DFT results

When RuSi2 [I4/mcm, no. 140] is calculated with PET-OMat-S (machine-learned potential), the lowest zone-centre optic mode frequency (negative when imaginary) is -104.5 1/cm. When Be2SeTe [P-4m2, no. 115] is calculated with B1WC, the theoretical direct band gap is 2.680 eV. When V2TaSn [Cmcm] is calculated with r2SCAN meta-GGA, the maximum first-shell bond length around tantalum is 3.344 Å. We ran HSE06 hybrid DFT on Ga3InN3As [P3m1, no. 156] (remark: without LO-TO splitting) and found that its ω_max(Γ) is 720 1/cm. We ran HSE06 hybrid DFT on Pb3Si2C3 [Fmm2, no. 42] and found that its V/N is 19.5 A^3/atom. We ran DFT (PBEsol) on In5AlSb6 [P-4m2, no. 115] and found that its ΔH_f is -0.07 eV atom⁻¹. When SbGaPAs [R3m, no. 160] is calculated with DFT (PBEsol), the lowest zone-centre optic mode frequency (negative when imaginary) is -25.11 1/cm. We ran DFT (PBEsol) on CuAg2Al3O6 [C2/m, no. 12] and found that its Hill shear modulus is 70.33 GPa, its E_VRH is 185.9 GPa, its frequency of the highest optical mode at Γ in the computed cell is 716.9 1/cm, its energy relative to the composition-weighted average of CuAlO2 and AgAlO2 in their R-3m forms is 12.30 meV/atom, its Poisson's ratio (Voigt–Reuss–Hill average) is 0.322 and its longitudinal sound velocity v_l (polycrystalline) is 6.705 km s⁻¹. As measured, Hf3N4 (cubic (c-Hf3N4), I-43d) has a density of 13.06 g/cm³. We ran r2SCAN meta-GGA on hafnium(IV) nitride (Hf3N4) [R-3m, no. 166] and found that its ρ is 11.80 g/cc, its mean NN distance is 2.123 Å, its unit-cell edge length a is 3.386 Å and its average Hf-site bond length (first coordination sphere) is 2.156 Å. When In7AlN4P4 [P3m1] is calculated with r2SCAN meta-GGA, the V/N is 19.6 A^3/atom. When Ru2IrAg [Pmmm, no. 47] is calculated with PET-OMAD-S (machine-learned potential), the ΔH_f is 0.37 eV atom⁻¹. We ran rev-vdW-DF2 on LuZrN2 [R-3m, no. 166] and found that its V/N is 12.5 A^3/atom. Experimentally, InBr3 (C2/m) has a = 6.646, b = 11.641, c = 6.633 Å (diffraction, on the paper's own axes) and a density of 4.74 g/cm³ (298 K). When indium(III) bromide (InBr3) [C2/m, no. 12] is calculated with HSE06+D3, the unit-cell edge length a is 6.791 Å, the unit-cell parameter b is 11.75 Å, the c lattice constant is 6.900 Å, the ρ is 4.509 g/cc, the mean NN distance is 2.688 Å and the cell angle beta (conventional cell) is 108.5 degrees. When Ti3Rh [Fm-3m, no. 225] is calculated with r2SCAN-L (remark: not the ground state; doubtful: the cells may be in different spin or electronic states, so their differences needn't come from the stated change), the density of states within about 0.2 eV of the Fermi energy is 0.791 states/eV per atom and the ⟨v_F⟩ is 2.149 10⁵ m/s. We ran DFT (PBEsol) on Ba2IrO4 [I4/mmm] (+3.6% shear strain between [100] and [001]) (remark: without LO-TO splitting) and found that its ω_max(Γ) is 593 1/cm. When TiAl2 [Cmmm, no. 65] (+6.75% shear deformation between [100] and [001]) is calculated with PBEsol+DMFT, the largest long-lived d-shell local moment in the paramagnetic state is 0.134 Bohr magnetons, the max. instantaneous d moment is 1.650 Bohr magnetons and the quasiparticle mass enhancement 1/Z is 1.153. In the lab, unstrained MgTiO3 (R-3) shows a band gap of 3.7 eV (298 K). When ilmenite-type magnesium titanate (+3% biaxial strain parallel to (11-20), zero out-of-plane strain) is calculated with HISS, the theoretical direct band gap is 5.938 eV. When CoPtAl2 [P21] is calculated with HSEsol, the net magnetic moment μ is 0.27 μB per atom. Measurements on unstrained MnS2 (pyrite, Pa-3) find a highest zone-centre phonon of 480 cm⁻¹ (powder, Raman scattering in diamond anvil cell). We ran rVV10 on manganese disulfide (MnS2) [R-3m, no. 166] (+3.6% biaxial strain parallel to (0001), zero out-of-plane strain) (remark: without LO-TO splitting) and found that its ω_max(Γ) is 319 1/cm. We ran HSE06 hybrid DFT on La3SnN [Imm2, no. 44] and found that its theoretical energy gap is 0.00 eV. When Heusler ScCu2In (+2% biaxial strain parallel to (001), zero out-of-plane strain) is calculated with r2SCAN meta-GGA (remark: without LO-TO splitting), the ω_max(Γ) is 224 1/cm. When MnGeN2 [P63/mmc] (on the lattice of CoGeN2) is calculated with PBEsol+DMFT, the largest long-lived d-shell local moment in the paramagnetic state is 2.711 Bohr magnetons and the max. instantaneous d moment is 3.007 Bohr magnetons. We ran PET-MAD-S 1.6 (machine-learned potential) on HfNb3C2N2 [Pmmm, no. 47] and found that its lowest zone-centre optic mode frequency (negative when imaginary) is -66.51 1/cm. When BaMgTe2 [Pnma, no. 62] is calculated with DFT (PBEsol), the mean clamped-ion dielectric constant is 6.542, the average lattice thermal conductivity at 300 K is 1.047 W/m·K, the directionally averaged lattice thermal conductivity at 300 K without isotope scattering is 1.062 W/m·K and the zero-frequency electronic refractive index (directional average) is 2.558.